First-principles data

ordered Hf0.5Zr0.5O2 in I41/a, No. 88, +1% biaxial strain parallel to (001), zero out-of-plane strain
functional: DFT (PBEsol)
static relative permittivity: 91.8
observed: Hf0.5Zr0.5O2 (ferroelectric orthorhombic, Pca21): static permittivity 40 (film, 10 nm, C-V measurement)

Ag7Pt in C2/m, No. 12
functional: DFT (PBEsol)
Debye temperature derived from elastic moduli: 238.5 K

UAl3 in Pm-3m, No. 221, uniaxially strained by +2.25% along [001], zero transverse strain
functional: DFT-LDA
remark: not the ground state
net spin moment: 0.53 μB/atom

Os2Au5Si in Pbam, No. 55
functional: r2SCAN meta-GGA
ρ_calc: 17.90 g/cm³
average nearest-neighbour interatomic distance: 2.605 Å
lattice parameter a: 5.651 Å
b: 11.29 Å
lattice parameter c: 4.053 Å
average Os-site bond length (12 nearest neighbors): 2.847 Å